Compound; Space group; Method; Calculated band gap [eV]; measured
PbSb2O6-type CaSb2O6; P-31m; GW (G0W0@r2SCAN); 5.6; band gap 5.0 eV (powder, optical)